Computed values

We ran PBEsol+D3 on monoclinic CH6N4O4 [#14] (remark: doubtful) and found that its directionally averaged hole effective mass (harmonic mean) is 1.728 mₑ.

We ran optB88-vdW on tetragonal AlTaN [#129] (remark: doubtful: it includes the strain energy of another functional's geometry) and found that its formation enthalpy is -0.85 eV atom⁻¹.

Measurements on SnNi3 (P63/mmc) find a volume of 12.89 Å³/atom (diffraction). We ran PET-OMat-S (machine-learned potential) on hexagonal SnNi3 and found that its mean atomic volume is 12.9 Å³ per atom.

We ran GGA-PBEsol on Fe2Mn7 [P-62m] and found that its DOS near E_F (about ±0.2 eV) is 1.343 states/eV per atom.